{"formula": "Al1 Ga1 P2", "sg": "P-4m2, No. 115", "xc": "DFT (PBEsol)", "remark": "doubtful", "electron effective mass [electron masses]": 0.41}
{"formula": "C2 Si1 Ti1", "sg": "P-4m2, No. 115", "xc": "DFT (PBE)", "electron effective mass [electron masses]": 0.51}
{"formula": "I4 Li3 Na1", "sg": "Pm-3m, No. 221", "xc": "rSCAN", "electron effective mass [electron masses]": 0.31}
{"formula": "zincblende SiGe", "sg": "F-43m, No. 216", "case": "at 1 GPa", "xc": "optB86b-vdW", "electron effective mass [electron masses]": 0.27}
{"formula": "cadmoselite (CdSe)", "xc": "DFT (r2SCAN)", "electron effective mass [electron masses]": 0.10, "experiment": "electron mass 0.13 m_e (wurtzite, 300 K)"}
{"formula": "Ga1 In2 N3", "sg": "I4/mmm, No. 139", "xc": "DFT (LDA)", "remark": "doubtful", "electron effective mass [electron masses]": 0.24}
{"formula": "w-BN", "sg": "P6_3mc, No. 186", "case": "+1.6% biaxial strain in the (11-20) plane", "xc": "DFT (PBEsol)", "electron effective mass [electron masses]": 0.42}
{"formula": "Al2 Ga1 N1 P2", "sg": "Cm, No. 8", "xc": "PBEsol+D3", "electron effective mass [electron masses]": 0.35}
{"formula": "hawleyite (CdS)", "xc": "DFT (PBE)", "electron effective mass [electron masses]": 0.12, "experiment": "CdS (wurtzite, P63mc): electron mass 0.21 m_e (300 K)"}
{"formula": "CdCl2-type CdBr2", "case": "+4.5% uniaxial strain along [11-20], other dimensions held", "xc": "PBE+D3(BJ)", "electron effective mass [electron masses]": 0.28}
{"formula": "Al2 P1 Sb1", "sg": "P3m1, No. 156", "case": "at 0.5 GPa", "xc": "DFT (PBEsol)", "remark": "doubtful: the gap is so narrow that the bands may be inverted", "electron effective mass [electron masses]": 0.16}
{"formula": "rocksalt KBr", "xc": "DFT (r2SCAN)", "electron effective mass [electron masses]": 0.39, "experiment": "electron mass 0.7 m_e (polaron mass, low temperature, cyclotron resonance)"}
{"formula": "cubic K3Bi", "xc": "PBE+D3", "remark": "doubtful: the gap is so narrow that the bands may be inverted", "electron effective mass [electron masses]": 0.05}
{"formula": "MgZn2Te3", "sg": "P3m1", "case": "on the lattice of MgCd2Te3", "xc": "DFT (PBEsol)", "electron effective mass [electron masses]": 0.07}
{"formula": "C2 Hf1 Si1", "sg": "R3m, No. 160", "xc": "DFT (PBE)", "remark": "doubtful", "electron effective mass [electron masses]": 0.62}
{"formula": "Ca3 Cl3 Sb1", "sg": "Pm-3m, No. 221", "xc": "DFT (PBEsol)", "electron effective mass [electron masses]": 0.42}
{"formula": "B1 LiCl", "xc": "DFT (PBEsol)", "electron effective mass [electron masses]": 0.46}
{"formula": "zincblende ZnO", "case": "+1% biaxial strain in the (001) plane", "xc": "DFT (PBEsol)", "electron effective mass [electron masses]": 0.12, "experiment": "unstrained ZnO (P63mc): electron mass 0.28 m_e (density-of-states)"}
{"formula": "CuAu-type InGaP2", "case": "+2% biaxial strain in the (001) plane, other dimensions held", "xc": "DFT (LDA)", "electron effective mass [electron masses]": 0.06, "experiment": "InGaP2 (alloy, F-43m): electron mass 0.092 m_e (film, optically detected cyclotron resonance)"}
{"formula": "Al1 B1 P2", "sg": "P-4m2, No. 115", "xc": "PBE+D3(BJ)", "electron effective mass [electron masses]": 0.45}
{"formula": "cubic Na2S", "case": "at 2 GPa", "xc": "LDA (VWN)", "electron effective mass [electron masses]": 0.27}
{"formula": "ceria (CeO2)", "case": "+1.5% biaxial strain in the (001) plane", "xc": "DFT (r2SCAN)", "remark": "doubtful", "electron effective mass [electron masses]": 3.42}
{"formula": "wurtzite ZnS", "sg": "P6_3mc, No. 186", "case": "+1% biaxial strain in the (0001) plane", "xc": "revPBE+D3(BJ)", "electron effective mass [electron masses]": 0.18, "experiment": "unstrained ZnS (P63mc): electron mass 0.28 m_e (experimental value quoted from Madelung's 1992 compilation)"}
{"formula": "F5 H3 Mg4", "sg": "Imm2, No. 44", "xc": "DFT (PBEsol)", "electron effective mass [electron masses]": 0.64}
{"formula": "Au1 Cs1", "sg": "Pm-3m, No. 221", "case": "-3.6% uniaxial strain along [001], other dimensions held", "xc": "DFT (PBEsol)", "remark": "doubtful", "electron effective mass [electron masses]": 0.21}
{"formula": "zincblende AlAs", "sg": "F-43m, No. 216", "case": "-2.4% uniaxial strain along [110]", "xc": "DFT (r2SCAN)", "electron effective mass [electron masses]": 0.32, "experiment": "unstrained AlAs (zincblende, F-43m): electron mass 0.35 m_e (300 K)"}
{"formula": "ScInAlN3", "sg": "P3m1", "xc": "PW91", "electron effective mass [electron masses]": 0.54}
{"formula": "Cl1 F3 K4", "sg": "Pm-3m, No. 221", "xc": "DFT (PBEsol)", "electron effective mass [electron masses]": 0.52}
{"formula": "Cu2 La1 O4 Y1", "sg": "P2/m, No. 10", "xc": "PBEsol+U", "electron effective mass [electron masses]": 0.68}
{"formula": "spinel MgIn2S4", "xc": "DFT (LDA)", "electron effective mass [electron masses]": 0.15}
{"formula": "Mg3 Pb1 Se4", "sg": "P-43m, No. 215", "xc": "DFT (PBEsol)", "remark": "doubtful", "electron effective mass [electron masses]": 5.19}
{"formula": "zincblende CdTe", "sg": "F-43m, No. 216", "case": "+1.5% biaxial strain in the (001) plane", "xc": "WC", "electron effective mass [electron masses]": 0.05, "experiment": "unstrained CdTe (zincblende, F-43m): electron mass 0.1 m_e (300 K)"}